DFT results

InSe, isolated sheet
functional: PBE
softest optical mode frequency at q = 0 (negative if unstable): 32.46 cm^-1

Au₄In₃Sn (space group Pmm2), +1.5% equibiaxial strain in (010)
functional: PET-OMat-S (machine-learned potential)
mean atomic volume: 22 Å3/atom

InGa₃O₆ (space group R3)
functional: PBE+D3(BJ)
calculated band gap: 2.1 eV
experiment: In0.5Ga1.5O3 (alloy, monoclinic beta-Ga2O3 type (dominant), C2/m): band gap = 4.55 eV (film)

TaVS₅ (space group I4mm), 2 GPa
functional: PBE
electronic DOS in a window of about ±0.2 eV centered on the Fermi energy: 0.548 states/eV per atom

zincblende CuCl, ε_[110] = +3%, uniaxial
functional: PBE
E_strained − E_unstrained: 1.731 meV per atom
uniaxial tensile stress (negative in compression): 1.038 GPa

Si (space group I4/mmm)
functional: PBEsol
calculated band gap: 0.0 eV
experiment: Si (diamond, Fd-3m): band gap = 1.11 eV (298 K)

HfZrGe2O8 (space group I-4)
functional: PBE
length of lattice vector a: 4.911 Å
cell length c: 10.65 Å
volumetric mass density: 7.021 g/cm3
mean NN distance: 1.862 Å

SrTiO₃ (space group P4mm), +0.8% equibiaxial strain in (001)
functional: PBEsol
mean atomic volume: 12 Å3/atom
experiment: unstrained SrTiO3 (Pm-3m): volume = 11.85 Å³/atom (diffraction)

Sc2InAlN4 (space group R-3m), -1.2% biaxial strain in the (0001) plane
functional: PET-OMat-S+D3(BJ) (machine-learned potential)
mean atomic volume: 11 Å3/atom

Cs₂AgSbBr₆ double perovskite (space group Fm3̄m)
functional: PBEsol
enthalpy of formation: -1.2 eV/atom

Na₂S (space group P4₂/mnm)
functional: GW (G₀W₀@PBE)
remark: doubtful: the k-mesh, or the interpolation on it, may be too coarse
calculated band gap: 2.7 eV

CaCl₂ (space group Fm3̄m), +1.12% [110]/[001] shear strain
functional: SevenNet-0 (machine-learned potential)
E_strained − E_unstrained: 0.027 meV per atom
σ_shear: 0.029 GPa

InAl₃Sb₄ (space group Pmm2)
functional: PBE
hole effective mass (harmonic mean over directions): 0.119 m_e

NaAuTe (space group P6₃/mmc), ε_[0001] = +1%, uniaxial
functional: MACE-MPA-0 (machine-learned potential)
E_strained − E_unstrained: 0.203 meV per atom
uniaxial tensile stress (negative in compression): 0.233 GPa

KScTi₂O₆ (space group Amm2)
functional: LAK
calculated band gap: 2.8 eV

SnGeTe₂ (space group R3̄m)
functional: PET-OMAD-S (machine-learned potential)
mean atomic volume: 28 Å3/atom

dhcp Al (space group P6₃/mmc), +2% equibiaxial strain in (0001)
functional: PET-OMat-S (machine-learned potential)
E_strained − E_unstrained: 4.538 meV per atom
⟨σ∥⟩ (tension positive): 1.879 GPa

HfZr3O8 (space group Pmm2), -1% uniaxial strain along [010]
functional: PBEsol
calculated minimum direct energy gap: 4.177 eV

Ag₄Cu₃In₃ (space group Amm2)
functional: PET-OMat-S (machine-learned potential)
mean atomic volume: 18 Å3/atom

L12 Pt₃Cd, in the Pt₃Zn lattice
functional: PBE
remark: doubtful
Fermi-surface average of vF: 4.162 10⁵ m/s

RbKHgO₂ (space group I4mm), uniaxial ε_[001] = +2.4%, ε⊥ = 0
functional: PBE
low-frequency dielectric constant: 8

LuY (space group Pm-3m)
functional: SCAN
remark: doubtful: it includes the strain energy of another functional's geometry
enthalpy of formation: 0.1 eV/atom

wurtzite CdTe (space group P63mc), +1% uniaxial strain along [1-100]
functional: r2SCAN0
calculated minimum direct energy gap: 2.584 eV
experiment: CdTe (P63mc): band gap = 1.47 eV (film, UV-Vis absorption)

α-NiS (space group P6₃/mmc), ε_[11̄00] = -1.5%, uniaxial
functional: PBE
electronic DOS in a window of about ±0.2 eV centered on the Fermi energy: 0.655 states/eV per atom
Fermi-surface average of vF: 3.287 10⁵ m/s
E_strained − E_unstrained: 0.619 meV per atom
uniaxial tensile stress (negative in compression): -1.056 GPa